{"compound": "SrAg4Sb2 (strontium silver antimonide)", "space_group": "R-3m", "system": "[11-20] axis strained uniaxially by +2%", "method": "PET-OMat-S (machine-learned potential)", "remark": "without LO-TO splitting", "highest phonon wavenumber at q = 0 (without LO–TO splitting) [1/cm]": 131}
{"compound": "B19 TiAu martensite", "system": "+1.5% (001) biaxial strain", "method": "HSE06", "frequency of the lowest Γ-point optical mode (negative values denote imaginary frequencies) [1/cm]": 72.14}
{"compound": "NiGaAs (nickel gallium arsenide)", "space_group": "F-43m", "method": "OFR2", "electronic DOS in a window of about ±0.2 eV centered on the Fermi energy [states/eV per atom]": 0.326, "avg. Fermi velocity vF [10⁵ m/s]": 6.765}
{"compound": "CaSnN2 (calcium tin nitride)", "space_group": "I-42d", "method": "PBEsol+D3(BJ)", "remark": "doubtful: it relaxed to a cell whose proportions differ from the given one's by over 8%", "calculated bandgap energy [eV]": 1.26, "measured": "CaSnN2 (R-3m): band gap 2.3 eV (UV-vis diffuse reflectance)"}
{"compound": "K2Na2GeO4", "space_group": "C2/m", "method": "PBEsol", "E_form [eV atom⁻¹]": -1.39}
{"compound": "Nb4Ta3TiSi4 (niobium tantalum titanium silicide)", "space_group": "C2/m", "method": "r2SCAN+SOC", "volume per atom [Å³ per atom]": 16.4}
{"compound": "SrCaPt3Zn", "space_group": "R3m", "system": "at 15 GPa", "method": "AM05", "calculated bandgap energy [eV]": 0.00}
{"compound": "MgY2SiO6", "space_group": "R-3", "method": "r²SCAN", "frequency of the lowest Γ-point optical mode (negative values denote imaginary frequencies) [1/cm]": 85.12}
{"compound": "BaSr3AsSbBr2", "space_group": "Pm", "method": "r²SCAN", "largest normal-mode wavenumber at the simulation cell's Brillouin-zone center [1/cm]": 155.9, "alloy formation enthalpy from the P2/m parent compounds Sr4AsSbBr2 and Ba4AsSbBr2 [meV/atom]": 0.514}
{"compound": "SrBa2PbTeSe3", "space_group": "Pm", "method": "PET-OMAD-S (machine-learned potential)", "frequency of the lowest Γ-point optical mode (negative values denote imaginary frequencies) [1/cm]": 23.11}
{"compound": "InSiS3", "space_group": "P-31m", "system": "+1% (0001) biaxial strain", "method": "HSE06+D3", "volume per atom [Å³ per atom]": 22.6}
{"compound": "intermetallic SrPd3PtAg", "space_group": "R3m", "method": "r2SCAN+SOC", "E_form [eV atom⁻¹]": -0.39}
{"compound": "Nb3Si2 (niobium silicide)", "space_group": "P4/mbm", "method": "optB88-vdW", "volume per atom [Å³ per atom]": 16.1}
{"compound": "Sc2As2STe5", "space_group": "R3m", "method": "rVV10", "frequency of the lowest Γ-point optical mode (negative values denote imaginary frequencies) [1/cm]": 21.88}
{"compound": "TaNb3AsBi3", "space_group": "Pmm2", "method": "HISS", "volume per atom [Å³ per atom]": 21.0}
{"compound": "intermetallic TiMo3", "space_group": "Fm-3m", "method": "PBEsol", "E_form [eV atom⁻¹]": -0.13}